First-principles data

PBE+D3(BJ) gives Se4 Sn1 V1 in P-3m1 (-3.6% (0001) biaxial strain) a cell volume per atom of 21.6 Å3/atom.

DFT-r2SCAN predicts that a two-dimensional (2D) nanosheet of Hf1 Se1 Te1 (under an in-plane biaxial strain of +0.75%) has an energy relative to the unstrained structure of 0.915 meV atom⁻¹ and a mean in-plane 2D stress (positive = tensile) of 0.571 N/m.

DFT-PBEsol gives Nb1 O4 Sb1 in Cmmm a cell volume per atom of 13.2 Å3/atom. As measured, Nb1 O4 Sb1 (Pna21) has a volume of 13.47 Å³/atom (diffraction).

DFT (LDA) gives omega-zirconium in P6/mmm an elastic Debye temperature θD of 297.8 K. In experiments on Zr (P6/mmm), the Debye temperature is 306.1 K (polycrystal, from elastic constants, from ultrasonic speeds at about 7-11 GPa).